DFT results

When Rb₂FeSe₂O₆ (R3̄m) is calculated with BEEF-vdW, the largest spin moment on one atom is 3.603 μB.
We ran HSE06 on Sb at the Pd position in PdSiS₃ (C2/m) (1-in-6 replacement) (remark: doubtful: a hybrid seldom loses a moment, so this one has probably kept a false state from its start) and found that its calculated widest gap near the Fermi level is 1.270 eV, its calculated gap between filled and empty levels is 0.000 eV, its net spin moment of the cell is 0.000 μB and its largest spin moment on one atom is 0.000 μB.
When the (010) surface of BaCu2Al (Pmmn) (13.9 Å film) is calculated with PBEsol, the surface energy is 0.99 J/m2.
We ran PBEsol on Co3CuAl2 (P4mm) and found that its lattice constant a is 2.791 Å and its lattice constant c is 8.754 Å.
We ran r2SCAN on a neutral Hf vacancy (next to 6 S) in Hf2Sn3S4Se6 (P3m1) (45-atom cell, from the pure elements) (remark: doubtful: it includes the strain energy of another functional's geometry) and found that its defect formation energy is 9.54 eV.
We ran MS2 on MgAlGaSe₂Te₂ (C2) (remark: doubtful) and found that its hole mass (harmonic mean over directions) is 0.399 m_e.
We ran AM05 on the (001) face of Mo₂VO₆ (P4₂/mnm) (12.5 Å slab) (remark: doubtful: the cell's symmetry or starting geometry may have kept it from a lower structure) and found that its net moment is 0.16 μB/atom.
We ran HSE06 on the (11-20) surface of Ba2PdCuP2 (P-6m2) (4.2 Å film) and found that its density of states within about 0.2 eV of the Fermi level is 0.194 states/eV per atom.
When a neutral Hf vacancy (6-fold site) in Hf3Si2 (P4/mbm) (30-atom cell) is calculated with LDA, the density of states within about 0.4 eV of the Fermi level is 0.672 states/eV per atom.
We ran GW (G0W0@PBE) on the (110) surface of zircon-type ScVO4 (I41/amd) (4.8 Å film) and found that its calculated band gap is 5.88 eV. Experimentally, bulk ScVO4 (I41/amd) has an optical gap of 3.49 eV (77 K, lowest band of the luminescence excitation spectrum).
We ran HISS on the (010) face of CsZnInP₂ (C2/m) (4.2 Å slab) and found that its calculated smallest direct gap is 2.318 eV.
When Ba2AuCu (R3m) is calculated with LDA, the density of states within about 0.2 eV of the Fermi level is 0.677 states/eV per atom and the mean Fermi velocity is 3.517 10⁵ m/s.
We ran PET-MAD-S 1.6 (machine-learned potential) on Mg₂LaAu₄Zn (R3̄m) and found that its volume is 20.2 Å³/atom.
When the (112̄0) face of CoNi (P6̄m2) (7.3 Å slab) is calculated with BEEF-vdW, the work function is 4.64 eV.
When the (001) face of Si₃C (Cmcm) (6.6 Å slab) is calculated with PBEsol, the surface energy is 1.65 J/m2.
We ran optB88-vdW on Au at the Pd position in B2 ScPd (1-in-16 replacement) (remark: doubtful: it includes the strain energy of another functional's geometry) and found that its substitution energy is 0.16 eV.